Computed values

* Cs2CuSb (space group No. 67): HSEsol formation energy per atom -0.35 eV/atom
* Ca4HgO5 (space group No. 5): hybrid DFT (HSE06) calculated direct band gap 3.24 eV
* Tm3Lu3AuBi2 (space group P-62m): DFT (r2SCAN) (remark: 4f moments left out) magnetic moment 0.47 μB per atom
* VCr2Si (space group No. 225): DFT (r2SCAN) crystallographic density Dx 6.15 g/cm3, formation energy ΔEcp relative to the most competing phases -28 meV/atom, cohesive energy (E_coh) 4.42 eV/atom, electronic DOS g(EF) 0.10 per eV per atom
* CaCoTc2O6 (space group Pc): r2SCAN+U formation energy per atom -1.99 eV/atom
* B2C13N2 (space group No. 7): r2SCAN+rVV10 calculated monolayer Eg,dir − Eg 0.00 eV, single-layer E_vac − E_VBM (E_vac − EF for a metal) 4.21 eV, vacuum level difference across the freestanding monolayer 0.00 eV, calculated band gap increase from bulk to freestanding monolayer 0.03 eV, areal magnetization of an isolated monolayer 0 μB per nm²
* Cs2TlCuF6 (space group No. 225): r2SCAN+rVV10 crystallographic density Dx 6.03 g/cm3, formation energy ΔEcp relative to the most competing phases 23 meV/atom, cohesive energy (E_coh) 3.76 eV/atom
* GdScTl (space group No. 194): DFT (r2SCAN) atomic volume 26.4 Å³ per atom
* coesite (SiO2) (space group No. 15): r2SCAN0 calculated direct band gap 9.19 eV, crystallographic density Dx 2.94 g/cm3, formation energy ΔEcp relative to the most competing phases 15 meV/atom [experimental value: density = 2.52 g/cm³ (moganite); SiO2 (P42/mnm): optical gap = 8.75 eV (single crystal, 290 K, optical absorption threshold)]
* Ca5Mn4O10 (space group No. 5): r2SCAN+U crystallographic density Dx 3.95 g/cm3, formation energy ΔEcp relative to the most competing phases 49 meV/atom
* Li2SnF6 (space group No. 162): r2SCAN+rVV10 atomic volume 10.4 Å³ per atom
* monoclinic RbTaO3 (space group No. 12): DFT (r2SCAN) shear modulus μ 29 GPa, E-modulus 78 GPa
* Li2InAlS4 (space group No. 82): r2SCAN+rVV10 formation energy per atom -1.30 eV/atom
* Ce2Ir5B2 (space group R-3m): DFT-PBEsol Eg (PBEsol, f bands excluded, Hubbard-I valence) 0.0 eV
* KRe2N5 (space group R-3m): r2SCAN+rVV10 atomic volume 19.8 Å³ per atom
* Ta5GeC4 (space group No. 187): DFT (r2SCAN) magnetic moment 0.00 μB per atom